First-principles data

Task: estimate the M08-HX result for galena (PbS) in Fm-3m.
Answer: computed largest gap near EF 2.999 eV and computed highest occupied to lowest unoccupied eigenvalue gap 2.999 eV
In the lab, it shows a band gap of 0.41 eV (cubic, 298 K).

Task: estimate the N12-SX result for a neutral Te monovacancy (V_{Te}) (site 4 of 5) in Zn3Cd2Te5 in Cm (30-site supercell).
Answer: computed largest gap near EF 1.962 eV and computed highest occupied to lowest unoccupied eigenvalue gap 1.962 eV
Measurements on Cd0.4Zn0.6Te (alloy, zinc blende, F-43m) find an optical gap of 1.7 eV (film, direct; thermally evaporated, annealed at 400 C in Ar, UV-VIS-NIR spectroscopy).

Task: estimate the BLYP result for Cd substituting for Cu (Cd_{Cu}) in 3R β-CuCNS (12.5% Cd doping).
Answer: computed largest gap near EF 1.290 eV and computed highest occupied to lowest unoccupied eigenvalue gap 0.000 eV
Experimentally, CuCNS (β, R3m) has an optical gap of 3.6 eV (p-type, absorption edge at 345 nm, diffuse reflectance).

Q: What does DFT (LDA) give for H substituting for O (H_{O}) (site 1 of 3) in theta-aluminum oxide (8.33% H doping)?
A: The computed largest gap near EF is 3.987 eV and the computed highest occupied to lowest unoccupied eigenvalue gap is 0.260 eV.
Experiment gives undoped Al2O3 (θ, C2/m) a band gap of 7.4 eV.

Task: estimate the GW (G₀W₀@r2SCAN) result for a neutral Mn monovacancy (V_{Mn}) (site 1 of 3) in WMn3O6 in R3 (40-site supercell).
Answer: computed largest gap near EF 2.514 eV and computed highest occupied to lowest unoccupied eigenvalue gap 2.514 eV

Task: estimate the DFT (r2SCAN) result for WYN3 in R3c.
Answer: computed largest gap near EF 1.886 eV and computed highest occupied to lowest unoccupied eigenvalue gap 1.886 eV

Q: What does hybrid DFT (HSE06) give for Sn substituting for In (Sn_{In}) in LiInP2O7 (lithium indium diphosphate) in P2_1 (substitution level 1/4)?
A: The computed largest gap near EF is 3.141 eV, the computed highest occupied to lowest unoccupied eigenvalue gap is 1.422 eV, the total spin magnetic moment of the cell is 1 Bohr magnetons and the largest on-site spin moment is 0.266 Bohr magnetons.

Task: estimate the r2SCAN0 result for Si substituting for Al (Si_{Al}) in AlGaSc2N4 in Cm (substitution level 1/4).
Answer: computed largest gap near EF 2.248 eV, total spin magnetic moment of the cell 1 Bohr magnetons and largest on-site spin moment 0.085 Bohr magnetons

Task: estimate the DFT (LDA) result for NbCs2SBr5 in I4mm.
Answer: computed largest gap near EF 1.138 eV and computed highest occupied to lowest unoccupied eigenvalue gap 1.138 eV

Task: estimate the HISS result for a neutral Ca vacancy (site 2 of 3) in Ca5VO6 in C2/m (36-atom cell) (remark: not the ground state; doubtful).
Answer: computed largest gap near EF 3.584 eV

Task: estimate the r2SCAN+D3(BJ)-ATM result for Cl substituting for Br (Cl_{Br}) in AgLaFr2Br6 in Fm-3m (substitution level 1/18).
Answer: computed largest gap near EF 3.733 eV and computed highest occupied to lowest unoccupied eigenvalue gap 3.733 eV

Task: estimate the DD-r2SCANH result for S substituting for Te (S_{Te}) in sphalerite-type cadmium telluride (substitution level 1/16).
Answer: computed largest gap near EF 1.608 eV and computed highest occupied to lowest unoccupied eigenvalue gap 1.608 eV
In experiments on undoped CdTe (F-43m), the band gap is 1.5 eV (bulk).

Q: What does DFT-PBEsol give for N substituting for O (N_{O}) (site 1 of 3) in NbCsP2O8 in C2/m (substitution level 1/24)?
A: The computed largest gap near EF is 2.090 eV and the computed highest occupied to lowest unoccupied eigenvalue gap is 0.384 eV.

Q: What does TASK give for Mo substituting for Mg (Mo_{Mg}) in post-perovskite magnesium metagermanate (substitution level 1/6)?
A: The computed largest gap near EF is 3.197 eV and the computed highest occupied to lowest unoccupied eigenvalue gap is 0.000 eV.
As measured, undoped MgGeO3 (Pbca) has an optical gap of 5.68 eV (polycrystal, 295 K, diffuse reflectance).

Task: estimate the RS-DDH result for Sn3Zr2S10 in P-3m1.
Answer: computed largest gap near EF 1.898 eV and computed highest occupied to lowest unoccupied eigenvalue gap 1.898 eV

Task: estimate the r2SCAN+rVV10 result for Al substituting for B (Al_{B}) in MnB2TiO6 in R-3 (25% Al doping).
Answer: computed largest gap near EF 1.716 eV and computed highest occupied to lowest unoccupied eigenvalue gap 1.716 eV

Q: What does AM05 give for a neutral Hg monovacancy (V_{Hg}) (5-fold site) in terlinguaite (Hg2OCl) (32-site supercell)?
A: The computed largest gap near EF is 0.943 eV and the computed highest occupied to lowest unoccupied eigenvalue gap is 0.943 eV.

Q: What does TM give for Bi substituting for Te (Bi_{Te}) (site 3 of 5) in Ga7Te10 in R32 (substitution level 1/20)?
A: The computed largest gap near EF is 1.097 eV and the computed highest occupied to lowest unoccupied eigenvalue gap is 0.000 eV.

Task: estimate the DSH result for a neutral Cs monovacancy (V_{Cs}) (6-fold site) in CoCs3H6 in Fm-3m (30-site supercell) (remark: doubtful).
Answer: computed largest gap near EF 3.737 eV

Q: What does hybrid DFT (HSE06) give for a neutral Cd-on-Zn antisite (Cd_{Zn}) (site 1 of 5) in Zn5Cd2S6Se in R3m (42-site supercell)?
A: The computed largest gap near EF is 1.800 eV and the computed highest occupied to lowest unoccupied eigenvalue gap is 1.800 eV.

Q: What does hybrid DFT (HSE06) give for a neutral O vacancy (site 3 of 4) in BaThP2O8 in C2/c (48-atom cell)?
A: The computed largest gap near EF is 5.157 eV and the computed highest occupied to lowest unoccupied eigenvalue gap is 5.157 eV.

Task: estimate the hybrid DFT (HSE06) result for a neutral Y monovacancy (V_{Y}) in ScYK2Te4 in P2/m (32-site supercell).
Answer: computed largest gap near EF 1.434 eV, computed highest occupied to lowest unoccupied eigenvalue gap 0.000 eV and largest on-site spin moment 0.420 Bohr magnetons

Task: estimate the hybrid DFT (HSE06) result for Te substituting for S in Rb2Zn3S4 in Ibam (1 in 16).
Answer: computed largest gap near EF 3.524 eV and computed highest occupied to lowest unoccupied eigenvalue gap 3.524 eV

Task: estimate the hybrid DFT (HSE06) result for the neutral Pb self-interstitial (Pb_{i}) in Cd2Pb4S3Se3 in C2/m (36-site supercell).
Answer: computed largest gap near EF 0.627 eV and computed highest occupied to lowest unoccupied eigenvalue gap 0.000 eV

Q: What does HISS give for PbZrO4 in C2/c?
A: The computed largest gap near EF is 4.199 eV and the computed highest occupied to lowest unoccupied eigenvalue gap is 4.199 eV.

Q: What does hybrid DFT (HSE06) give for Sb substituting for S (Sb_{S}) (site 4 of 5) in PtSn3S7Se in Cm (substitution level 1/14)?
A: The computed largest gap near EF is 0.514 eV and the computed highest occupied to lowest unoccupied eigenvalue gap is 0.000 eV.

Q: What does hybrid DFT (HSE06) give for In substituting for vanadium (In_{V}) in V2CaO5 in Pmmn (substitution level 1/8) (remark: not the ground state; doubtful)?
A: The computed largest gap near EF is 1.860 eV.

Q: What does AM05 give for BaHOCl in Pnma?
A: The computed largest gap near EF is 5.221 eV and the computed highest occupied to lowest unoccupied eigenvalue gap is 5.221 eV.

Task: estimate the r2SCAN0 result for Sn substituting for Bi (Sn_{Bi}) in BiAlCa2O6 in P2_1/c (substitution level 1/4) (remark: doubtful).
Answer: computed largest gap near EF 3.125 eV

Task: estimate the GW (G₀W₀@r2SCAN) result for Zn3HgSTe3 in Amm2.
Answer: computed largest gap near EF 0.796 eV and computed highest occupied to lowest unoccupied eigenvalue gap 0.796 eV

Task: estimate the hybrid DFT (HSE06) result for Bi substituting for Te (site 2 of 4) in Cd4ZnSTe4 in Cm (1 in 12).
Answer: computed largest gap near EF 0.918 eV and computed highest occupied to lowest unoccupied eigenvalue gap 0.000 eV

Q: What does DD-r2SCANH give for a neutral Fr vacancy in FrLuO2 in P63/mmc (32-atom cell) (remark: doubtful: the cell's symmetry or starting geometry may have kept it from a lower structure)?
A: The computed largest gap near EF is 4.287 eV, the computed highest occupied to lowest unoccupied eigenvalue gap is 0.000 eV, the total spin magnetic moment of the cell is 0.500 Bohr magnetons and the largest on-site spin moment is 0.040 Bohr magnetons.